DFT results

compound  symmetry  system  expt.  method  remark  result
Ge2Bi2Te5  P1, triclinic  ordered, space group P1, 44% unlike pairs  Ge2Bi2Te5 (trigonal, P-3m1): density 7.244 g/cm³ (calculated from lattice parameters)  HSE  -  theoretical density 6.741 g/cm3; average nearest-neighbor distance ⟨d_NN⟩ 2.862 angstrom; cell length a 7.541 angstrom; lattice parameter b 7.604 angstrom; lattice parameter c 11.50 angstrom
Re2SSeTe2  P3m1, trigonal  -  -  RPA@r2SCAN  -  heat of formation -0.01 eV atom⁻¹
SrSnS2  R-3m, rhombohedral  -  -  AM05  -  hole effective mass (harmonic mean over directions) 0.345 mₑ; ΔE (vs. Amm2 phase) 39.53 meV atom⁻¹
Cu2GeSSe2  Cmc21, orthorhombic  +2.25% shear deformation between [100] and [010]  -  r²SCAN  -  strain energy per atom 1.010 meV atom⁻¹; shear stress τ 0.704 GPa
Nb4MoGe3  I4/mcm, tetragonal  -  -  GGA-PBEsol  without LO-TO splitting  highest optical phonon frequency at Γ 309 1/cm
Sr8Ir4CoPd3  R3m, rhombohedral  -  -  HSE  doubtful: it includes the strain energy of another functional's geometry  heat of formation -0.30 eV atom⁻¹
KAlSe2  I4/mcm  +2.4% biaxial strain in the (001) plane  -  PBEsol+D3(BJ)  -  mean atomic volume 24.6 Å^3/atom
BaSr2ZnTe4  P2/m, monoclinic  -  -  WC  -  mean atomic volume 34.3 Å^3/atom
NaCoRhF6  P312, trigonal  at the lattice parameters of AgCoRhF6  -  PBEsol+U  -  highest spin moment of any atom 2.725 μ_B
CsO2Cl  Cmcm, orthorhombic  ε_biax = +3% in the (100) plane, all other strains zero  -  r²SCAN  -  average electron effective mass 0.84 mₑ
Rb2InBiCl6  R3, rhombohedral  -  -  MACE-MPA-0 (machine-learned potential)  -  incompressibility 15 GPa
Mg4Zn4S7Se  P3m1, trigonal  -  -  GGA-PBEsol  -  lowest ω_opt(Γ) (< 0 if imaginary) 26.73 1/cm
HgZnO2  R-3m, rhombohedral  (10-10) plane strained biaxially by -2.4%  -  r²SCAN  doubtful: a label or description may not fit the structure that was computed  calculated smallest direct gap 1.333 eV
LaCoO3  Imma, orthorhombic  -  LaCoO3 (R-3c): Debye temperature 480 K  GGA-PBEsol  -  speed of sound (longitudinal, polycrystalline) 5.652 km/s; polycrystalline shear wave velocity 2.873 km/s; θ_D from elastic constants 433.6 K
SiO2  I41/amd, tetragonal  under uniaxial strain of +0.5% in the [100] direction  SiO2 (P3221): optical gap 8.5 eV (the onset of absorption, not the exciton's peak, at 80 K, by optical absorption, on a single crystal)  DD-RSH-CAM  -  calculated VBM–CBM gap 11.81 eV
Hf8CoPd3  P4/mmm  -  -  MACE-MPA-0 (machine-learned potential)  -  incompressibility 137 GPa
Sr2Au6In  Fm-3m, cubic  -  -  HSE  -  calculated VBM–CBM gap 0.00 eV
KCu3V4O12  R-3  -  -  PBE+U  -  highest spin moment of any atom 0.920 μ_B
Pb3CdSe4  P4/mmm  P4/mmm order  -  GGA-PBEsol  -  mean atomic volume 27.0 Å^3/atom
CN2OSe2  P212121, orthorhombic  -  -  r2SCAN+D3(BJ)  -  calculated smallest direct gap 1.636 eV
MnMoRh2  P4/mmm, tetragonal  -  -  GGA-PBEsol  not the ground state  calculated VBM–CBM gap 0.00 eV
C8H28F6N2O4V2  P-1, triclinic  at a pressure of 0.5 GPa  -  r2SCAN+rVV10  -  highest spin moment of any atom 1.034 μ_B
VAu  Pm-3m, cubic  -  -  PBEsol+SOC  doubtful  electronic DOS in a window of about ±0.2 eV centered on the Fermi energy 0.981 states/eV per atom
Mo5Sb4  I4/m, tetragonal  -  -  GGA-PBEsol  -  mean atomic volume 19.2 Å^3/atom